{"formula": "tantalum disulfide", "sg": "R-3m, no. 166", "xc": "r²SCAN+D3(BJ)", "volume per atom [Å³/atom]": 19.8, "expt.": "TaS2 (Fmm2): volume = 35.06 Å³/atom (diffraction)"}
{"formula": "NiCo3Rh2 (11-20)", "sg": "P3m1, no. 156", "case": "3.9 Å thin film", "xc": "HSE06", "electron work function [eV]": 4.33}
{"formula": "Ni4YSb2", "sg": "P42/mnm, no. 136", "xc": "HSEsol", "DOS within ~0.4 eV of EF [states/eV per atom]": 0.495}
{"formula": "BiSnSbTe4", "case": "Pb replacing Bi (Pb_{Bi}) in a sheet, 1-in-4 replacement", "xc": "r2SCAN", "remark": "doubtful", "a-axis lattice constant [Å]": 4.360, "per-atom area change ΔA/A0 [%]": -0.554}
{"formula": "Au2BrI", "sg": "Cmme, no. 67", "case": "Co replacing Au (Co_{Au}) (6-fold site), 1-in-16 replacement", "xc": "r²SCAN+D3(BJ)", "a-axis lattice constant [Å]": 5.931, "cell length b [Å]": 6.013, "c-axis length [Å]": 13.34, "average bond length at the dopant site (6 nearest neighbors) [Å]": 2.734, "volume change per atom [%]": -0.770}
{"formula": "half-Heusler ZrPdGe", "sg": "F-43m", "case": "Sc substituting for Zr, 1 in 8", "xc": "PBEsol", "substitution energy [eV]": 0.17}
{"formula": "Al6In2P5As3", "sg": "P3m1, no. 156", "xc": "r2SCAN", "a-axis lattice constant [Å]": 3.987, "c-axis length [Å]": 26.32}
{"formula": "Co6Ta2B", "sg": "Fm-3m, no. 225", "case": "N replacing B (N_{B}), 1-in-4 replacement", "xc": "r2SCAN", "substitution energy [eV]": 0.95}
{"formula": "GaZnIr2 (110)", "sg": "P4/mmm, no. 123", "case": "10.6 Å thin film", "xc": "PBEsol", "remark": "doubtful", "DOS within ~0.2 eV of EF [states/eV per atom]": 0.537}
{"formula": "AlPd2ScSr", "sg": "I-4m2, no. 119", "case": "neutral vacant Pd site (Va_{Pd}), periodic cell with 25 atoms", "xc": "r2SCAN", "DOS within ~0.4 eV of EF [states/eV per atom]": 0.725}
{"formula": "gallium(III) telluride", "sg": "I41md, no. 109", "case": "P replacing Te (P_{Te}) (2-fold site), 1-in-18 replacement", "xc": "HSE06", "calculated maximum bandgap in the neighbourhood of the Fermi energy [eV]": 0.716, "calculated energy gap between occupied and unoccupied states [eV]": 0.716, "net spin magnetic moment per cell [Bohr magnetons]": 1, "largest atomic spin magnetic moment [Bohr magnetons]": 0.480, "expt.": "undoped Ga2Te3 (defect zincblende, F-43m): band gap = 1.35 eV"}
{"formula": "Pb4SSeTe2", "sg": "R-3m, no. 166", "case": "As replacing Se (As_{Se}), 1-in-4 replacement", "xc": "r²SCAN+rVV10", "remark": "doubtful", "substitution energy [eV]": 1.64}
{"formula": "MgCuAs", "sg": "P63mc", "case": "(10-10) surface, 7.1 Å film", "xc": "r²SCAN+rVV10", "ionization potential [eV]": 4.46}
{"formula": "Mo2SSe2Te", "sg": "Cm, no. 8", "case": "sheet, 4 layers thick", "xc": "LDA", "remark": "doubtful", "ionization potential [eV]": 4.91}
{"formula": "Sn2AuNi2 (11-20)", "sg": "P3m1, no. 156", "case": "4.3 Å thin film", "xc": "PBEsol", "DOS within ~0.2 eV of EF [states/eV per atom]": 0.759}
{"formula": "Al5NiPdCa", "sg": "Imm2, no. 44", "case": "neutral vacant Ni site (Va_{Ni}), periodic cell with 32 atoms", "xc": "LDA", "DOS within ~0.4 eV of EF [states/eV per atom]": 0.363}
{"formula": "chalcopyrite copper gallium telluride", "case": "neutral vacant Cu site (Va_{Cu}), periodic cell with 32 atoms", "xc": "PBEsol+D3(BJ)", "calculated maximum bandgap in the neighbourhood of the Fermi energy [eV]": 0.527, "calculated energy gap between occupied and unoccupied states [eV]": 0.000, "expt.": "undoped CuGaTe2 (chalcopyrite, I-42d): band gap = 1.23 eV"}
{"formula": "Y8SiBi3Te4", "sg": "R-3m", "case": "neutral Y vacancy (next to 2 Bi, 1 Si and 3 Te), 32-atom cell", "xc": "HISS", "DOS within ~0.4 eV of EF [states/eV per atom]": 0.219}
{"formula": "In3Cu2Ag7", "sg": "Pm, no. 6", "xc": "HSEsol", "DOS within ~0.4 eV of EF [states/eV per atom]": 0.240}
{"formula": "ZrFeAs2", "sg": "P4/nmm, no. 129", "case": "neutral antisite As on the Fe sublattice (As_{Fe}), 32-atom supercell, referenced to the pure elements", "xc": "PBEsol", "defect formation enthalpy ΔHf [eV]": 2.66}
{"formula": "LaSc2Ni", "sg": "P4/mmm", "case": "(110) surface, 9.2 Å film", "xc": "PBEsol", "DOS within ~0.2 eV of EF [states/eV per atom]": 1.137}
{"formula": "GaAlPt2Ag2", "sg": "Pm, no. 6", "xc": "r2SCAN", "heat of formation [eV per atom]": -0.42}
{"formula": "beta-RbCO2 (010)", "case": "22.6 Å thin film", "xc": "PBEsol", "γ_surf [J/m2]": 1.40}
{"formula": "pyrite-type zinc peroxide", "case": "Sc replacing Zn (Sc_{Zn}), 1-in-16 replacement", "xc": "r2SCAN", "a-axis lattice constant [Å]": 4.891, "average bond length at the dopant site (6 nearest neighbors) [Å]": 2.117, "volume change per atom [%]": 1.119}
{"formula": "InPd2Zr3", "sg": "P4/mmm, no. 123", "case": "Pb replacing In (Pb_{In}), 1-in-4 replacement", "xc": "HISS", "DOS within ~0.4 eV of EF [states/eV per atom]": 0.614}
{"formula": "Pb6STe5", "sg": "P-3m1, no. 164", "xc": "PBEsol", "Debye temperature ΘD from the average sound velocity [K]": 189.6}
{"formula": "strontium peroxide", "sg": "Cmcm, no. 63", "case": "Na replacing Sr (Na_{Sr}), 1-in-16 replacement", "xc": "PBEsol", "substitution energy [eV]": 3.86}
{"formula": "NbBiBa2O6 (010)", "sg": "C2/m, no. 12", "case": "9.0 Å thin film", "xc": "HISS", "electron affinity (EA) [eV]": 3.15}
{"formula": "CdRbSbBr5Cl", "sg": "P1, no. 1", "xc": "rSCAN", "electron effective mass [m0]": 1.13}
{"formula": "AlPtLu (100)", "sg": "Pnma, no. 62", "case": "10.0 Å thin film", "xc": "r2SCAN", "γ_surf [J/m2]": 1.58}
{"formula": "ZnCaP (001)", "sg": "C2/m, no. 12", "case": "12.5 Å thin film", "xc": "r2SCAN", "electron affinity (EA) [eV]": 1.92}
{"formula": "Hg3Cd3MgTe7", "sg": "Cm, no. 8", "case": "neutral vacant Te site (Va_{Te}) (site 5 of 7), 42-atom supercell, referenced to the pure elements", "xc": "r2SCAN", "remark": "doubtful: it includes the strain energy of another functional's geometry", "defect formation enthalpy ΔHf [eV]": 2.32}